Simulation summary

r²SCAN+SOC predicts that Ta4SnC2As (space group P-6m2) has an electronic density of states near the Fermi level (within about 0.4 eV) of 0.371 states/eV per atom. DFT (PBEsol) predicts that a Na_{Au} center in A15 V3Au (1-in-8 replacement) has an electronic density of states near the Fermi level (within about 0.4 eV) of 1.381 states/eV per atom. r2SCAN meta-GGA predicts that Ca2IrB (calcium iridium boride) (space group R3m) has an electronic density of states near the Fermi level (within about 0.4 eV) of 0.580 states/eV per atom. BEEF-vdW gives Fe4Pt3Cu2 intermetallic (space group C2/m) an electronic density of states near the Fermi level (within about 0.4 eV) of 0.745 states/eV per atom, a spin polarisation near the Fermi level of -52.44 % and a largest atomic spin magnetic moment of 2.799 μB. In the lab, CoFe0.5Al0.5 (Pm-3m) shows an ordered moment of 2.68 μB (film, 10 nm, for Fe, 300 K, XMCD sum rules). DFT-LDA predicts that L21 Co2FeAl has an electronic density of states near the Fermi level (within about 0.4 eV) of 0.686 states/eV per atom, a spin polarisation near the Fermi level of -35.06 % and a largest atomic spin magnetic moment of 2.604 μB. r2SCAN meta-GGA predicts that a Hf_{V} center in A15 V3Pt (8.33% Hf substitution) has an electronic density of states near the Fermi level (within about 0.4 eV) of 1.067 states/eV per atom. DFT-LDA gives Sr3Ta4O12 (strontium tantalum oxide) (space group Im-3) (remark: doubtful) an electronic density of states near the Fermi level (within about 0.4 eV) of 0.158 states/eV per atom. HISS gives a Ni_{Zn} center (site 3 of 5) in Ca2Zn7In intermetallic (space group P-4m2) (14.3% Ni substitution) an electronic density of states near the Fermi level (within about 0.4 eV) of 0.386 states/eV per atom. DFT-LDA predicts that La4Si3 (lanthanum silicide) (space group I-43d) has an electronic density of states near the Fermi level (within about 0.4 eV) of 0.641 states/eV per atom. r²SCAN+SOC predicts that a neutral Al vacancy in Pt2Pd5Al (space group Pbam) (32-atom cell) has an electronic density of states near the Fermi level (within about 0.4 eV) of 1.038 states/eV per atom. r2SCAN meta-GGA gives IrRuRh4Ni2Al8 (space group Imm2) an electronic density of states near the Fermi level (within about 0.4 eV) of 0.359 states/eV per atom and a mixing enthalpy with respect to Amm2 RuRh2NiAl4 and Amm2 IrRh2NiAl4 of 2.372 meV per atom. HSE12s gives a Ni_{Al} center (site 1 of 3) in AgAl5 intermetallic (space group P-3m1) (1-in-20 replacement) (remark: doubtful) an electronic density of states near the Fermi level (within about 0.4 eV) of 0.274 states/eV per atom. optB88-vdW predicts that MnCu4ZnAl2 intermetallic (space group P4/mmm) has an electronic density of states near the Fermi level (within about 0.4 eV) of 0.373 states/eV per atom, a spin polarisation near the Fermi level of -17.86 % and a largest atomic spin magnetic moment of 3.160 μB. r²SCAN+rVV10 predicts that Cd substituting for Co in Heusler FeCo2Ge (space group Fm-3m) (1 in 16) has an electronic density of states near the Fermi level (within about 0.4 eV) of 0.323 states/eV per atom, a spin polarisation near the Fermi level of -8.77 %, a total spin moment per cell of 47 μB and a largest atomic spin magnetic moment of 3.170 μB. optPBE-vdW predicts that Hf4PdCu (space group Cmmm) has an electronic density of states near the Fermi level (within about 0.4 eV) of 0.621 states/eV per atom. HISS predicts that a Lu_{Y} center in Y3Pt2Au3 intermetallic (space group P31m) (1-in-9 replacement) has an electronic density of states near the Fermi level (within about 0.4 eV) of 0.443 states/eV per atom.